Computed values

We ran r²SCAN on Lu₂GaSi (space group Amm2, No. 38) and found that its bulk elastic modulus is 91 GPa. When the (112) face of TaOsP (space group Pnma, No. 62) is calculated with r²SCAN, the E_vac − EF is 4.54 eV. We ran r²SCAN with independent particles and HSE06's gap, at long wavelengths on GaAlTe₃ (space group Cmc2₁, No. 36) (gap: HSE06, wavelength: 589, thickness: 500) and found that its n(0) (IPA) is 2.88 and its Δn(ω→0) in the IPA is 0.148. We ran PBE0 on HfO2 (space group I4/m) and found that its εs is 13.2. In the lab, HfO2 (phase not stated) shows a static permittivity of 25 (gate dielectric). When Ca3PbS4 (space group I4/mmm) is calculated with r²SCAN+rVV10, the crystal density is 3.97 g cm⁻³, the E_compound − E_competing phases is 17 meV/atom and the cohesive energy is 4.77 eV/atom. We ran r²SCAN on MgPd₂Ag (space group I4/mmm, No. 139) and found that its net spin moment is 0.00 Bohr magnetons per atom. When KOsF6 (space group R-3) is calculated with PBE0, the calculated bandgap energy is 4.64 eV. When AgBiS₂ (space group C2/c, No. 15) (temperature: 300) is calculated with Boltzmann equation in the hybrid HSE06, the average lattice thermal conductivity at 300 K (HSE06) is 0.66 W/mK, the smallest principal value of the HSE06 BTE lattice thermal conductivity tensor at 300 K is 0.54 W/mK, the lattice thermal conductivity anisotropy ratio κ_max/κ_min at 300 K (BTE, HSE06) is 1.61, the mean relative phonon linewidth at 300 K (BTE, HSE06) is 5.50 % and the relative coherence contribution to the lattice thermal conductivity at 300 K (BTE, HSE06) is 28.00 %. As measured, AgBiS2 (alloy, Fm-3m) has a thermal conductivity of 0.68 W/(m K) (298 K, less the electrons' part). We ran r²SCAN on K₂BiTi₂NbO₉ (space group Pmm2, No. 25) and found that its bulk elastic modulus is 92 GPa. When Hf₅Zr₃Ti (space group P6̄2m, No. 189) is calculated with r²SCAN (remark: the magnetic order is undecided), the net spin moment is 0.03 Bohr magnetons per atom. We ran r²SCAN on CdAs₂ (space group I4₁22, No. 98) (carriers: holes, per-atom: 0.1) and found that its superconducting Tc at 0.1 holes/atom (r2SCAN) is 8.4 K, its superconducting critical temperature Tc at a hole doping of 0.1 per atom (anisotropic theory, r2SCAN) is 8.7 K, its EPC constant λ at a p-type doping level of 0.1 holes/atom (r2SCAN) is 1.21 and its r2SCAN ωln for hole doping of 0.1 per atom is 7.8 meV. When Zr2AsP (space group P63/mmc) is calculated with GGA-PBEsol, the square-wire resistivity ρ (w = 8 nm, T = 300 K) is 49.1 micro-ohm cm. We ran r²SCAN on Y2Si2O7 (space group Fd-3m) and found that its crystal density is 5.17 g cm⁻³, its E_compound − E_competing phases is 152 meV/atom and its cohesive energy is 6.76 eV/atom. Experimentally, Y2Si2O7 (β, C2/m) has a density of 4.02 g/cm³ (theoretical (X-ray) density). We ran r²SCAN on Co₄Al₂O₉ (space group P3̄c1, No. 165) and found that its cell volume per atom is 8.5 Å³/atom. We ran r²SCAN+rVV10 on AgHg₂AlTe₄ (space group Pc, No. 7) and found that its formation enthalpy is -0.27 eV/atom. When Rb₃Te (space group Pnma, No. 62) is calculated with r²SCAN, the crystal density is 2.83 g cm⁻³, the E_compound − E_competing phases is 95 meV/atom, the cohesive energy is 1.94 eV/atom and the N(EF) is 0.31 per eV per atom. When Nb₃VNi₂ (space group Fmm2, No. 42) is calculated with r²SCAN, the cell volume per atom is 15.0 Å³/atom. We ran r²SCAN on CaB4 (space group P4/mbm) and found that its crystal density is 2.65 g cm⁻³, its E_compound − E_competing phases is -19 meV/atom, its cohesive energy is 5.84 eV/atom and its N(EF) is 0.13 per eV per atom. We ran r²SCAN+rVV10 on InSnBi (space group I4₁md, No. 109) and found that its cell volume per atom is 28.6 Å³/atom. When Cu₂CoO₂(BO₃) ludwigite is calculated with r²SCAN+U, the maximum local magnetic moment is 0.66 μ_B, the μ0M is 0.00 T and the energy by which FM order is favored over the best competing order is -29 meV per magnetic atom. When Mo2TcSe (space group P4/nmm) is calculated with r²SCAN, the cell volume per atom is 17.0 Å³/atom. We ran HSE06, on the structure from HSEsol, of the electrons alone, at long wavelengths on GaAs and found that its refractive index n (HSE06) is 3.256 and its birefringence Δn calculated with HSE06 is 0.000. Experiment gives GaAs (F-43m) a refractive index of 3.37 (at 1600 nm). When W₂ReC₃ (space group P6̄m2, No. 187) is calculated with r²SCAN, with independent particles, the imaginary refractive index k of the film at 365 nm is 2.56 and the Re(ñ) of the film at 365 nm is 3.95. We ran r²SCAN+rVV10 on RhO₂ (space group Pbcn, No. 60) and found that its bulk elastic modulus is 248 GPa. When Rb₂Pt₃S₄ (space group Fmmm, No. 69) is calculated with r²SCAN, the formation enthalpy is -0.85 eV/atom. We ran r²SCAN+rVV10 on W2Se3S (space group R3m) and found that its cell volume per atom is 20.0 Å³/atom. When Li₂Ni₆RhH₉ (space group P3̄m1, No. 164) is calculated with r²SCAN, the modulus of elasticity in shear is 58 GPa and the modulus of elasticity in tension is 152 GPa. When MgIn₂Ga₂O₇ (space group P6₃mc, No. 186) is calculated with r²SCAN, the cell volume per atom is 11.6 Å³/atom. We ran r²SCAN on LaY₃Sb₄ (space group Pm3̄m, No. 221) and found that its crystal density is 5.91 g cm⁻³, its E_compound − E_competing phases is 29 meV/atom, its cohesive energy is 4.71 eV/atom and its N(EF) is 0.10 per eV per atom. When BiVTeO6 (space group P21212) is calculated with r²SCAN, the high-frequency dielectric constant ε∞ (r2SCAN) is 4.74. When Ti₃Mo₅Rh₂ (space group P4/mmm, No. 123) is calculated with r²SCAN, the bulk elastic modulus is 226 GPa. We ran r²SCAN+rVV10 on the (102̄) face of Te₄S (space group C2, No. 5) and found that its ionization energy is 5.00 eV.